Simulation summary

[r²SCAN+U] Zn2Ti3O8 (P4332): average volume per atom = 11.3 Å^3/atom
[r2SCAN meta-GGA] NaC10NF14 (P-1): average volume per atom = 12.3 Å^3/atom [experimental value: volume = 11.76 Å³/atom (100 K, diffraction)]
[r2SCAN meta-GGA] Al4GeO8 (C2/m): average volume per atom = 9.9 Å^3/atom
[r2SCAN meta-GGA] VCoSb (F-43m): net spin moment = 0.33 Bohr magnetons per atom [experimental value: saturation moment per atom = 0.06 μB (C1_b half-Heusler)]
[r²SCAN+U] LiNiVO4 (P4322), temperature: 300 (remark: without scattering by spins): largest principal value of the r2SCAN+U BTE lattice thermal conductivity tensor at 300 K = 6.71 W m-1 K-1, average lattice thermal conductivity of the isotopically pure crystal at 300 K (BTE, r2SCAN+U) = 6.54 W m-1 K-1, a-axis lattice thermal conductivity κ_lat at 300 K (r2SCAN+U, phonon BTE) = 6.39 W m-1 K-1, lattice thermal conductivity along the b axis at 300 K (BTE, r2SCAN+U) = 6.39 W m-1 K-1, phonon thermal conductivity in the c direction at 300 K from the BTE with r2SCAN+U force constants = 6.71 W m-1 K-1
[HSE06 hybrid DFT] Sn3Te4 (Cmmm): calculated bandgap energy = 0.00 eV
[r²SCAN+rVV10] Bi3AsS3 (R3m), temperature: 300 (remark: without scattering by electrons): lattice thermal conductivity along the most conductive direction at 300 K (BTE, r2SCAN) = 3.92 W m-1 K-1, average lattice thermal conductivity κ_L at 300 K without isotope scattering (Boltzmann transport equation, r2SCAN) = 2.83 W m-1 K-1, a-axis lattice thermal conductivity at 300 K (r2SCAN, phonon BTE) = 3.92 W m-1 K-1, b-axis κ_l at T = 300 K obtained by solving the BTE with the r²SCAN functional = 3.92 W m-1 K-1, κ_ph ∥ c (300 K, BTE, r2SCAN) = 0.66 W m-1 K-1
[r2SCAN meta-GGA] ScAl2CON (R-3m): shear modulus of elasticity = 135 GPa, Young's modulus = 327 GPa
[r²SCAN, from the optical spectrum] Ca2PtGe3 (P6/mmm): ħω_p (Drude) = 3.32 eV
[an optimally tuned hybrid with spin-orbit coupling] Ge(OH)Br (P-1): calculated bandgap energy = 4.52 eV
[r2SCAN meta-GGA] AgCuAl2Se4 (I-42m): ΔE_f = -0.71 eV/atom
[AMSET without the carriers' screening of phonons (r²SCAN's bands fitted to HSE06's, with spin-orbit coupling)] AgGaGe2Se6 (Cc): electron mobility at 600 K (AMSET) = 6 cm²/Vs, AMSET-calculated power factor (PF) at 600 K, maximised over electron concentration = 6.8 μW/(cm K²), Seebeck coefficient calculated with AMSET at 600 K and an electron concentration of 10¹⁹ cm⁻³ = -453 μV K⁻¹, zT_max (n-type, 600 K, assumed κ_lat) = 0.35, μ_e (AMSET, 600 K, second-best axis) = 5 cm²/Vs, polar optical phonon scattering rate of electrons in the pure crystal at 600 K = 253.3 per ps
[r²SCAN+rVV10] PbLu2Te4 (P2/m): average volume per atom = 34.1 Å^3/atom
[AMSET without the carriers' screening of phonons (r²SCAN's bands fitted to HSE06's, with spin-orbit coupling)] CsLaTe2 (R-3m): POP share of the total hole scattering rate at 600 K (pure crystal) = 97 %, AMSET p-type PF_best/PF_worst at 600 K and the optimal doping for the best axis = 3.0, AMSET best-axis power factor S²σ at optimal hole doping at 600 K = 2.8 μW/(cm K²), hole conductivity σ_p from AMSET (10¹⁹ holes/cm³, 600 K) = 9 S/cm, AMSET-calculated mobility at 600 K for a hole concentration of 10¹⁹ cm⁻³ = 6 cm²/Vs
[r²SCAN, harmonic] keithconnite (Pd20Te7): ω_max (r2SCAN) = 190 cm⁻¹, lowest cell-doubling phonon frequency (r2SCAN, negative if imaginary) = 21 cm⁻¹, r2SCAN ratio of the top to the bottom of the first phonon gap (1 if gapless) = 1, 1D u_rms(Te) at 0 K (r2SCAN) = 0.0374 Å, mean vibration frequency of tellurium atoms with the r²SCAN meta-GGA = 121 cm⁻¹, Te-sublattice mean force constant at the r2SCAN level = 125 N/m
[Meep, on r²SCAN+rVV10] Cu2TiTe3 (C2/m), gap: HSE06, wavelength: 248, period: 100, width: 30, height: 200: polarization extinction ratio (PER) of the wire grid at 248 nm = 55.7 dB, 248 nm transmittance as a wire-grid polarizer = 33 %
[r2SCAN meta-GGA] epsilon-FeSi (P213), no spin: ΔE_f = -0.27 eV/atom [experimental value: FeSi (P213): formation enthalpy = -80.33 kJ/mol (298 K)]
[r2SCAN meta-GGA] NiRh2 (Pnma): incompressibility = 232 GPa
[r2SCAN meta-GGA] Fe6BC (Pmc21), (211) slab: specific surface energy = 2.46 J/m^2
[r²SCAN0] Ba3SiO5 (I4/mcm): calculated bandgap energy = 6.04 eV
[HSE06 hybrid DFT] CdAlAsS (R3m) (remark: with a line 82% as strong at 413 cm⁻¹): wavenumber of the most intense infrared band calculated with HSE06 = 356 cm⁻¹
[r²SCAN+rVV10] A-type Dy2O3, (01-12) slab: specific surface energy = 1.47 J/m^2
[r²SCAN, for the best-conducting or the mean polarisation] Y3GaO (Pnma), wavelength: 555, thickness: 200 (remark: above a zero of ε1 at 0.58 eV that is too damped to count): lowest plasmon resonance energy (max-conductivity or avg. polarization) = 13.13 eV
[MPB, on r²SCAN] Ca2CdAs2 (Cmc21), gap: own: min. wavelength for anomalous dispersion (negative β_2) in a waveguide = 1038 nm